According to SevenNet-0 (machine-learned potential), Au2VCS in P-6m2 (remark: doubtful: it relaxed to a cell whose proportions differ from the given one's by over 8%) has an atomic volume of 16.9 Å³/atom. According to SevenNet-0 (machine-learned potential), In2GaAs3 in I-4m2 has an atomic volume of 27.6 Å³/atom. According to PET-OMAD-S (machine-learned potential), Mg3Ir in P63/mmc has an atomic volume of 17.0 Å³/atom. Experimentally, it has a volume of 18.43 Å³/atom (diffraction). At the PBE level, B2 In1 N7 Sc4 in Cm shows an atomic volume of 11.8 Å³/atom. At the PBEsol level, Co1 Fe2 Pd1 in P4/mmm shows an atomic volume of 12.1 Å³/atom. According to PBE, Ge1 Sb1 Se4 Y1 in I-4m2 has an atomic volume of 27.1 Å³/atom. At the MACE-MPA-0 (machine-learned potential) level, Au1 Bi4 Pd1 Sb4 in C222 shows an atomic volume of 28.2 Å³/atom. According to PBE, Nb1 O6 Ti1 V1 in Cm (+3% (001) biaxial strain) has an atomic volume of 12.0 Å³/atom.